Simulation summary

Compound; Space group; Case; Functional; Remark; Ionization energy [eV]; lab value
magnesium germanium nitride (MgGeN2); R3m; (11-20) face, 4.8-Å-thick slab; r²SCAN+D3(BJ); -; 5.3; -
beta-NaFeO2-type magnesium silicon nitride; -; (0 1 0) face, 9.7-Å-thick slab; LDA; doubtful: the k-points may have missed a band edge, or a crossing of bands; 5.9; -
α-quartz SiO2; P3221; (0001) surface, 11.0 Å film; r²SCAN; -; 8.8; SiO2 (amorphous): ionisation energy = 9.4 eV
Ga3 P1 Sb2; Imm2; (0 1 0) face, 12.7-Å-thick slab; SCAN; -; 4.7; -
Bi3 Sb1 Te6; Cm; free-standing 2D crystal, thickness 1 layer; PBEsol+D3(BJ); -; 5.2; -
Pb1 Se1 Sn1 Te1; R3m; (11-20) face, 6.6-Å-thick slab; GGA-PBE; -; 4.3; -
germanium monoselenide (GeSe); -; free-standing 2D crystal; MS2; -; 4.5; -
cristobalite-type germania; P4_12_12; (1 0 0) face, 9.9-Å-thick slab; GGA-PBE; -; 8.2; -
Mo4 S1 Se7; Cm; free-standing 2D crystal, 2L; r²SCAN+rVV10; doubtful; 5.2; -
beta-manganese dioxide; P4_2/mnm; (0 0 1) face, 5.7-Å-thick slab; PW91; not the ground state; 5.7; -
3C-aluminum nitride; -; (1 1 0) face, 6.2-Å-thick slab; BLYP; -; 5.4; AlN (P63mc): ionisation energy = 9.5 eV (air-exposed epitaxial film, unchanged after sputter and anneal, synchrotron ARUPS)
gallium(III) nitride (GaN); -; (10-10) face, 11.0-Å-thick slab; PBEsol+D3(BJ); -; 5.8; "GaN (P63mc): ionisation energy = 7.5 eV (p-type; sum of electron affinity and band gap)"
Sb2Se2Te; R3m; sheet, 3 layers; PBE+D3; doubtful; 5.5; -
Mo2 S3 Se1; Cm; free-standing 2D crystal, 2L; PBE+D3(BJ); doubtful; 5.3; -
GaAlPSb; P3m1; (11-20) surface, 4.1 Å film; PBE+D3(BJ); -; 5.4; -
As3 Ge1 P3 Si5; -; free-standing 2D crystal; PBE0@PBE; -; 6.3; -
cesium fluorosilicate (Cs2SiF6); Fm-3m; (1 1 0) face, 6.3-Å-thick slab; MS2; -; 8.0; -
InGaSe2; P3m1; sheet, 1 layer; PBE+D3(BJ); doubtful; 5.8; -
zinc-blende GaP; F-43m; (110) surface, 3.8 Å film; GGA-PBEsol; -; 5.6; ionisation energy = 6.01 eV ((110) face)
Mo2 S1 Se1 Te2; -; free-standing 2D crystal; r²SCAN+rVV10; doubtful; 5.9; -
Ga1 In1 S1 Se1; R3m; free-standing 2D crystal, 3L; PBE+D3; doubtful; 4.9; -
InGaS2; R3m; sheet, 1 layer; LDA; doubtful; 6.7; -
S1 Sb4 Se3 Te2; Cm; free-standing 2D crystal, thickness 1 layer; HSE06@PBE; doubtful; 5.9; -
In1 S2 Se2 Ta1; Pm; free-standing 2D crystal, thickness 1 layer; PBE+D3(BJ); doubtful; 5.6; -